DFT results

Crystal; Symmetry; Functional; Bulk modulus B [GPa]; observed
ScVFe2; P4/mmm; r2SCAN meta-GGA; 96; -
Ba2Pd5Ag5; Pmmm; r2SCAN meta-GGA; 88; -
ScFeSi; Pnma; r2SCAN meta-GGA; 111; -
CuScSeS; C2/m; r2SCAN meta-GGA; 68; -
La2FeZn2Ge4; I4/mmm; r2SCAN meta-GGA; 78; -
C5H9CdClN2S3; P-1; r2SCAN+rVV10; 14; -
Pr5Co2B6; R-3m; r2SCAN meta-GGA; 88; -
Mg3NiRh2; Cmmm; r2SCAN meta-GGA; 115; -
CrRhPd6; P4/mmm; r2SCAN meta-GGA; 181; -
clinocervantite (SbO2); -; r2SCAN meta-GGA; 103; bulk modulus = 105 GPa (powder, 296 K, synchrotron XRD in a diamond anvil cell)
alpha-MgH2; P42/mnm; r2SCAN meta-GGA; 53; bulk modulus = 45 GPa (TiO2 type)
BaAgAuSnSe4; C2; r2SCAN+rVV10; 34; -